First-principles data

Si3Ge3N8 in No. 5 was studied in PBE+D3(BJ) (remark: doubtful: it includes the strain energy of another functional's geometry), where its formation energy equals -0.55 eV atom⁻¹.

Y2ScAl5N8 in P1 was studied in PBEsol, where its hole effective mass m_h* harmonically averaged over directions equals 0.507 m₀ and its mixing energy relative to YSc3N4 and YAl3N4 in the C2/m structure equals 47.31 meV/atom.

Within r2SCAN+D3(BJ), F(i)⁰ in 1T-titanium diselenide (simulation box of 27 atoms) is found to have a maximum host-atom displacement of 0.588 Å.

Within r²SCAN, a (0001)-oriented surface of β-tin nitride (5.2 Å thick film) is found to have an ionization energy of 5.82 eV. In experiments on Sn3N4 (Fd-3m), the ionisation energy is 5.9 eV (film).